| compound | symmetry | case | method | result | experimental value |
|---|---|---|---|---|---|
| In4AlP5 | R3m | -2.4% biaxial strain in the (10-10) plane | DFT (PBE) | c-axis length 49.62 Å; mass per unit volume 4.349 g cm⁻³; average nearest-neighbour interatomic distance 2.486 Å; smallest first-neighbour distance of phosphorus 2.342 Å; longest P bond length in the first coordination shell 2.553 Å; strain perpendicular to the (10-10) plane 1.791 % | - |
| ordered GaP0.5As0.5 | P3m1 | -1% biaxial strain in the (10-10) plane | DFT (PBEsol) | c-axis length 6.381 Å; mass per unit volume 4.846 g cm⁻³; average nearest-neighbour interatomic distance 2.367 Å; smallest first-neighbour distance of gallium 2.347 Å; longest Ga bond length in the first coordination shell 2.436 Å; strain perpendicular to the (10-10) plane 0.577 % | - |
| α-Rh2O3 | - | +0.75% biaxial strain in the (10-10) plane | DFT (PBE) | c-axis length 14.15 Å; mass per unit volume 7.681 g cm⁻³; average nearest-neighbour interatomic distance 2.055 Å; smallest first-neighbour distance of oxygen 2.055 Å; longest O bond length in the first coordination shell 2.095 Å; strain perpendicular to the (10-10) plane -0.758 % | unstrained Rh2O3 (corundum type, R-3c): a = 5.11, c = 13.82 Å; unstrained Rh2O3 (hexagonal, R-3c): density = 8.2 g/cm³ (298 K) |
| TiNbSr2O6 | P4/mmm | +3% biaxial strain in the (100) plane | DFT-LDA | c-axis length 8.087 Å; mass per unit volume 5.388 g cm⁻³; average nearest-neighbour interatomic distance 2.123 Å; smallest first-neighbour distance of oxygen 1.939 Å; longest O bond length in the first coordination shell 2.029 Å; strain perpendicular to the (100) plane -1.380 % | - |
| Tl3AsSe3 | R3m | +1% biaxial strain in the (10-10) plane | DFT (PBE) | c-axis length 7.349 Å; mass per unit volume 6.928 g cm⁻³; average nearest-neighbour interatomic distance 2.745 Å; smallest first-neighbour distance of selenium 2.428 Å; longest Se bond length in the first coordination shell 2.431 Å; strain perpendicular to the (10-10) plane -1.307 % | unstrained Tl3AsSe3 (R3m): a = 9.8, c = 7.08 Å, density = 7.7 g/cm³ |
| Al2LuLaO6 | I-42m | +1.2% biaxial strain in the (100) plane | DFT (PBEsol) | c-axis length 7.607 Å; mass per unit volume 7.342 g cm⁻³; average nearest-neighbour interatomic distance 1.998 Å; smallest first-neighbour distance of oxygen 1.900 Å; longest O bond length in the first coordination shell 1.913 Å; strain perpendicular to the (100) plane -0.802 % | - |
| ZnGeO3 ilmenite | - | +0.5% biaxial strain in the (10-10) plane | DFT (PBE) | c-axis length 14.12 Å; mass per unit volume 5.955 g cm⁻³; average nearest-neighbour interatomic distance 1.928 Å; smallest first-neighbour distance of zinc 2.015 Å; longest Zn bond length in the first coordination shell 2.026 Å; strain perpendicular to the (10-10) plane -0.390 % | ZnGeO3 (ilmenite type, high-pressure phase, R-3): a = 4.957, c = 13.86 Å |
| NbTaCN | R3m | -1.5% biaxial strain in the (11-20) plane | DFT-LDA | c-axis length 15.06 Å; mass per unit volume 11.89 g cm⁻³; average nearest-neighbour interatomic distance 2.144 Å; smallest first-neighbour distance of tantalum 2.125 Å; longest Ta bond length in the first coordination shell 2.228 Å; strain perpendicular to the (11-20) plane 1.063 % | - |
| Fe2AsBr | R-3m | - | DFT (PBEsol) | c-axis length 16.83 Å | - |
| Al5InSb6 | P31m | -2.4% biaxial strain in the (10-10) plane | DFT (PBE) | c-axis length 7.131 Å; mass per unit volume 4.494 g cm⁻³; average nearest-neighbour interatomic distance 2.672 Å; smallest first-neighbour distance of aluminum 2.645 Å; longest Al bond length in the first coordination shell 2.699 Å; strain perpendicular to the (10-10) plane 1.736 % | - |
| wurtzite InSb | P63mc | +3.6% biaxial strain in the (11-20) plane | DFT (PBE) | c-axis length 7.946 Å; mass per unit volume 5.179 g cm⁻³; average nearest-neighbour interatomic distance 2.889 Å; smallest first-neighbour distance of antimony 2.889 Å; longest Sb bond length in the first coordination shell 2.946 Å; strain perpendicular to the (11-20) plane -2.072 % | InSb (P63mc): a = 4.571, c = 7.522 Å (nanostructure, X-ray diffraction); unstrained InSb (cubic, F-43m): density = 5.78 g/cm³ |
| MnCrY2O6 | P-6m2 | -1.2% biaxial strain in the (10-10) plane | DFT (PBE) | c-axis length 11.53 Å; mass per unit volume 5.037 g cm⁻³; average nearest-neighbour interatomic distance 1.998 Å; smallest first-neighbour distance of yttrium 2.260 Å; longest Y bond length in the first coordination shell 2.288 Å; strain perpendicular to the (10-10) plane 1.284 % | - |